Q: What does BEEF-vdW give for monoclinic B6P5As in Cm?
A: The hole mass (harmonic mean over directions) is 0.287 m_e.

Task: estimate the HISS result for YPdAu4 in Cmcm.
Answer: volume 18.6 Å³ per atom

Q: What does DFT-HSE06 give for tetragonal ZrSnO4 in P-42_1m?
A: The volume is 12.4 Å³ per atom.

Task: estimate the MACE-MPA-0 (machine-learned potential) result for tetragonal ZrFe4Al8 in I4/mmm (external pressure of 5 GPa).
Answer: volume 13.6 Å³ per atom

Task: estimate the DFT-r2SCAN result for trigonal BaMn2F6 in P-31m.
Answer: volume 16.6 Å³ per atom

Q: What does MACE-MPA-0 (machine-learned potential) give for Zr3TiO8 in P-43m (+2.4% biaxial strain in the (001) plane)?
A: The volume is 11.7 Å³ per atom.

Q: What does DFT-HSE06 give for monoclinic FePdSe4 in P2_1/c (remark: doubtful)?
A: The calculated smallest direct gap is 0.408 eV.

Task: estimate the WC result for orthorhombic BaCo2Si in Pmmn.
Answer: density of states within about 0.2 eV of the Fermi level 1.011 states/eV per atom, spin polarisation near the Fermi level -36.19 % and largest spin moment on one atom 1.238 μB

Q: What does mBEEF give for orthorhombic Hf2W2N3 in Imm2 (biaxially strained by -3% in the (010) plane)?
A: The density of states within about 0.2 eV of the Fermi level is 0.436 states/eV per atom.

Q: What does CHGNet 0.3.0 (machine-learned potential) give for Mg2Pd in Fm-3m?
A: The shear modulus (Hill average) is 10.61 GPa, the Young's modulus (Hill average) is 29.52 GPa, the elastic constant C11 is 62.86 GPa, the elastic constant C12 is 36.29 GPa, the elastic constant C44 is 9.13 GPa and the Poisson's ratio (Hill average) is 0.391.

Task: estimate the DFT-r2SCAN result for phi-AgIn2 (-1.5% axial strain in the [001] direction).
Answer: volume 22.4 Å³ per atom
When unstrained AgIn2 (I4/mcm) is measured, the volume is 22.17 Å³/atom (diffraction).

Task: estimate the SevenNet-0 (machine-learned potential) result for orthorhombic MgLa3O in Pmmm.
Answer: volume 27.3 Å³ per atom